DFT results

PET-OMat-S (machine-learned potential) predicts that VTiHf2O8 (Pmm2) (uniaxial strain ∥ [010]: -1.6%) has an average volume per atom of 12.8 Å3/atom.
r2SCAN gives Zn2NiSc3 (P-3m1) (under 12 GPa pressure) an average volume per atom of 15.8 Å3/atom.
BEEF-vdW predicts that BiPd6Pb (P4/mmm) has an average volume per atom of 18.1 Å3/atom.
r2SCAN predicts that IrCs2Br5 (P4/mmm) has an average volume per atom of 37.9 Å3/atom.
PBEsol gives Al4Pt2Ir (C2/m) an average volume per atom of 15.4 Å3/atom.
rev-vdW-DF2 gives HfWS2Te2 (P-3m1) (under 4.5 GPa pressure) an average volume per atom of 20.6 Å3/atom.
PET-OMat-S (machine-learned potential) gives Na3Sr3Sb2Bi (P-62m) an average volume per atom of 33.0 Å3/atom.
Measurements on unstrained Bi4Se3 (R-3m) find a volume of 30.08 Å³/atom (diffraction). rVV10 predicts that laitakarite (Bi4Se3) (uniaxial strain ∥ [0001]: +2.4%) has an average volume per atom of 32.2 Å3/atom.
In the lab, unstrained InSb (F-43m) shows a volume of 33.85 Å³/atom (diffraction). HSE06 gives wurtzite InSb (P63mc) (+2.4% uniaxial strain along [0001]) (remark: doubtful: the k-mesh, or the interpolation on it, may be too coarse) an average volume per atom of 35.4 Å3/atom.
PBEsol predicts that HfZrMg2N4 (P2/m) has an average volume per atom of 11.2 Å3/atom.
WC gives SnIn4C2S (P-6m2) an average volume per atom of 18.6 Å3/atom.
In the lab, BiVO4 (Pbcn) shows a volume of 13.44 Å³/atom (diffraction). SevenNet-l3i5 (machine-learned potential) gives tetragonal scheelite BiVO4 (I41/a) an average volume per atom of 13.2 Å3/atom.
PET-MAD-S 1.6 (machine-learned potential) gives TaV4W5 (P4/mmm) an average volume per atom of 15.1 Å3/atom.
rev-vdW-DF2 predicts that SnH4 (I-43m) (remark: doubtful: two programs disagree under rev-vdW-DF2) has an average volume per atom of 17.1 Å3/atom.
SOGGA11 predicts that FeAlSn (I4mm) (+0.75% biaxial strain in the (001) plane) has an average volume per atom of 16.6 Å3/atom.
r2SCAN+D3(BJ) gives PtSnHfS6 (P3m1) an average volume per atom of 21.3 Å3/atom.